crystal  space group  case  experimental value  functional  volume per atom [Å³/atom]
CuBiO2  P4mm  -  -  GGA-PBE  15
WTaO4  Pmn21  under 12 GPa pressure  -  GGA-PBEsol  11
TaVNb2O10  Cm  under 10 GPa pressure  -  PET-MAD-S 1.6 (machine-learned potential)  12
B1 CdO  -  -  volume = 12.95 Å³/atom (diffraction)  PET-OMat-S (machine-learned potential)  14
MgZnO2  P-4m2  under 15 GPa pressure  -  PBE+D3(BJ)-ATM  10
HfZrN2  P4/mmm  -  -  GGA-PBE  12
ZnS  P63mc  -1.6% biaxial strain in the (0001) plane  unstrained ZnS (16-layer polytype, P63mc): volume = 19.78 Å³/atom (diffraction)  Stillinger-Weber (force field)  19
TaW3GeSi7  Cm  uniaxially strained by +4.5% along [010]  -  r²SCAN  14
HfV4N5  Immm  -  -  GGA-PBE  10
cubic PbHfO3  Pm-3m  -  PbHfO3 (Pbam): volume = 13.97 Å³/atom (diffraction)  PET-MAD-S 1.6 (machine-learned potential)  14
Cs2Au2I3Cl3  Fmm2  uniaxially strained by -3.6% along [001]  -  GGA-PBE  39
Sb  I41/amd  -  Sb (R-3m): volume = 30.20 Å³/atom (diffraction)  PET-OMat-S (machine-learned potential)  29
In3GaTe4  I422  -  -  GGA-PBEsol  29
tetragonal SrSnO3  I4/mcm  -1.5% biaxial strain in the (100) plane  unstrained SrSnO3 (Pnma): volume = 13.13 Å³/atom (diffraction)  r²SCAN  13
YPt2InP  P4/nmm  under 10 GPa pressure  -  PET-OMAD-S (machine-learned potential)  18
Mg2Mn2N  P4/mmm  -  -  PET-OMat-S (machine-learned potential)  14
Cr2PAs  P-6m2  -  -  GGA-PBE  15
Zn6STe5  Cm  +1% biaxial strain parallel to (010)  -  GGA-PBE  28
MoNiSiGe  Pmm2  -  -  GGA-PBE  14
antifluorite Li2Se  -  -  volume = 18.05 Å³/atom (diffraction)  r²SCAN  18
GaP  R-3m  -1% biaxial strain parallel to (11-20)  unstrained GaP (F-43m): volume = 20.24 Å³/atom (diffraction)  GGA-PBE  21
ZrMoS4  P-6m2  -  -  PBE+D3(BJ)  19
Sr2InPO6  P4/mmm  -  -  GGA-PBEsol  12
cubic Cs3Sb  Fm-3m  +2.4% biaxial strain in the (110) plane  -  PET-OMAD-S (machine-learned potential)  47
SnSi3CGe3  Cm  uniaxially strained by -1% along [100]  -  GGA-PBEsol  19
TiHf  Pmm2  -1% uniaxial strain along [100]  -  PET-OMat-S (machine-learned potential)  20
Ni4GeSi  P-6m2  under 9 GPa pressure  -  PET-OMat-S (machine-learned potential)  11
Cd3SeTe2  I-4m2  at 1.5 GPa  -  bond-order (force field)  31
ZrSi3O8  P3m1  -  -  GGA-PBEsol  20
wurtzite GaN  P63mc  -  volume = 11.52 Å³/atom (diffraction)  GFN1-xTB (tight binding)  13
AgLaO2  R-3m  -  -  GGA-PBEsol  15
černýite (Cu2CdSnS4)  -  +2.4% biaxial strain parallel to (001)  -  GGA-PBEsol  21